## Cu2BeGeS4 [I-4]
HSE06 results
theoretical minimum vertical gap between the valence and conduction bands: 2.45 eV
theoretical band gap including spin-orbit coupling: 2.35 eV
volumetric mass density: 4.03 g/cm³
formation energy ΔEcp relative to the most competing phases: -13 meV atom⁻¹

## layered LiFeO₂ [R3̄m]
r2SCAN+U results
theoretical minimum vertical gap between the valence and conduction bands: 2.04 eV

## NiSbS₃ [C2/m]
HSE06 results
theoretical minimum vertical gap between the valence and conduction bands: 0.93 eV

## Ba2Cu2ZrS5 [C2/m]
HSE06 results
theoretical minimum vertical gap between the valence and conduction bands: 1.18 eV

## FeSi₄P₄ [P1]
HSE06 results
theoretical minimum vertical gap between the valence and conduction bands: 2.08 eV
experimental value: smallest direct gap = 1.29 eV (powder, diffuse reflectance)

## AcAlO₃ [Pm3̄m]
HSE06 results
theoretical minimum vertical gap between the valence and conduction bands: 5.58 eV

## AgSbS [Pnma]
HSE06 results
theoretical minimum vertical gap between the valence and conduction bands: 0.87 eV
theoretical band gap including spin-orbit coupling: 0.76 eV

## Mg₃MnTe₄ [P4̄m2]
HSE06 results
theoretical minimum vertical gap between the valence and conduction bands: 3.34 eV
theoretical band gap including spin-orbit coupling: 3.14 eV

## GeSeS [P2₁/c]
HSE06 results
theoretical minimum vertical gap between the valence and conduction bands: 2.80 eV
theoretical band gap including spin-orbit coupling: 2.79 eV

## chalcopyrite LiAlTe₂
HSE06 results
theoretical minimum vertical gap between the valence and conduction bands: 3.08 eV
theoretical band gap including spin-orbit coupling: 2.84 eV

## BiSb₃Se₆ [P2₁/m]
HSE06 results
theoretical minimum vertical gap between the valence and conduction bands: 1.08 eV
theoretical band gap including spin-orbit coupling: 0.58 eV

## Ag2CdGeSe4 [I-4]
HSE06 results
theoretical minimum vertical gap between the valence and conduction bands: 1.16 eV
theoretical band gap including spin-orbit coupling: 1.08 eV

## Sc(NH3)Cl3 [P-1]
HSE06 results
theoretical minimum vertical gap between the valence and conduction bands: 5.43 eV

## NiCN₂ [R3̄m]
HSE06 results
theoretical minimum vertical gap between the valence and conduction bands: 3.67 eV

## pyrochlore Ho₂Sn₂O₇
HSE06 results
remark: 4f levels left out
theoretical minimum vertical gap between the valence and conduction bands: 4.52 eV
theoretical band gap including spin-orbit coupling: 4.51 eV

## Ba₂SiS₄ [Pnma]
HSE06 results
theoretical minimum vertical gap between the valence and conduction bands: 4.09 eV

## Cu₂ZnO₄ [I4₁/amd]
HSE06 results
theoretical minimum vertical gap between the valence and conduction bands: 2.52 eV
volumetric mass density: 5.45 g/cm³
formation energy ΔEcp relative to the most competing phases: 146 meV atom⁻¹

## Sc2Zr5O13 [R3]
HSE06 results
theoretical minimum vertical gap between the valence and conduction bands: 5.61 eV
theoretical band gap including spin-orbit coupling: 5.50 eV
volumetric mass density: 5.50 g/cm³
formation energy ΔEcp relative to the most competing phases: 40 meV atom⁻¹
experimental value: Sc2Zr5O13 (R-3): density = 5420 kg/m³, or 5.42 g/cm³

## Mg2Mn2Ta2O9 [P-3c1]
HSE06 results
theoretical minimum vertical gap between the valence and conduction bands: 4.11 eV
theoretical band gap including spin-orbit coupling: 4.08 eV

## Ca₄Hf₄O₁₁ [Pm]
HSE06 results
theoretical minimum vertical gap between the valence and conduction bands: 1.52 eV

## MnSiO3 [C2/c]
r²SCAN results
theoretical minimum vertical gap between the valence and conduction bands: 2.63 eV

## MgRuO₄ [Cmcm]
r²SCAN results
theoretical minimum vertical gap between the valence and conduction bands: 1.13 eV

## LiGdO₂ [Pnma]
HSE06 results
theoretical minimum vertical gap between the valence and conduction bands: 5.98 eV

## ThHf2N4 [Pnma]
HSE06 results
theoretical minimum vertical gap between the valence and conduction bands: 1.07 eV
theoretical band gap including spin-orbit coupling: 1.06 eV